PbLaAgS2Se (space group Cmcm) was studied in r2SCAN, where its formation energy equals -1.23 eV/atom.

Ba2SrAl2SnS9 (space group P-3m1) was studied in PBEsol, where its D(E) averaged from about 0.4 eV below to about 0.4 eV above EF equals 0.530 states/eV per atom.

Within TPSS, BaAlBO3F2 (space group P63/m) (at 8 GPa) is found to have a computed band gap Eg of 7.18 eV. Measurements on BaAlBO3F2 (P-62c) at ambient pressure find an optical gap of 7.52 eV (UV absorption edge).

Within HSE06, Bi2WO6 (space group Aea2) (-4.5% biaxial strain in the (001) plane, other dimensions held) is found to have a computed band gap Eg of 3.01 eV.

Within mBJ, K2SrCd2Te4 (space group C2/m) (remark: doubtful) is found to have a hole effective mass (harmonic mean over directions) of 0.836 m_e.

Within PBEsol, weberite-type Gd3NbO7 (space group C2221) (+3% shear strain between [010] and [100]) is found to have an average nearest-neighbor distance ⟨dNN⟩ of 2.099 Å, a minimum first-shell distance around Nb of 1.900 Å and a first-shell Nb bond distance (max.) of 2.067 Å.

Within PBEsol+D3(BJ), GaAl5SbAs5 (space group Pmm2) (+4.5% shear strain between [100] and [010]) (remark: doubtful) is found to have an electron effective mass of 0.18 m_e.

Within r2SCAN, Sn9Si2C (space group P3m1) (-2.4% uniaxial strain along [1-100]) is found to have an average Poisson strain of 0.613 %.

Within PBEsol, FePt4Pd3 (space group I4/mmm) is found to have a magnetic moment per atom of 0.65 μB per atom.

Within r2SCAN+rVV10, rock-salt tantalum carbide (+1.6% uniaxial strain along [110]) is found to have a mean atomic volume of 11.2 A^3/atom. In experiments on unstrained TaC (Fm-3m), the volume is 11.04 Å³/atom (diffraction).

Within N12-SX, Fe7InN2 (space group P4/mmm) is found to have a magnetic moment per atom of 1.38 μB per atom.

Within HSE06, chalcopyrite-type CuPN2 (-0.8% uniaxial strain along [001]) is found to have an average Poisson strain of 0.307 %.